Calculated properties

When the (110) facet of Zr-Ti-Ag compound ZrTiAg in I4mm (8.7-Å-thick slab) is calculated with r2SCAN+SOC, the E_vac − EF is 3.75 eV. When a two-dimensional (2D) nanosheet of Pt2Se3Te in P2/m (2 monolayers) is calculated with LDA, the average DOS within approximately ±0.2 eV of the Fermi level is 0.247 states/eV per atom. When B2 ScZn in Pm-3m is calculated with r²SCAN, the formation energy is -0.42 eV atom⁻¹. In the lab, it shows a formation enthalpy of -83 kJ/mol (298 K, high-temperature direct synthesis calorimetry). When Zr_Pt in Cu3Au-type TiPt3 (16.7% Zr doping) is calculated with GGA-PBEsol, the average DOS within approximately ±0.4 eV of the Fermi level is 0.725 states/eV per atom.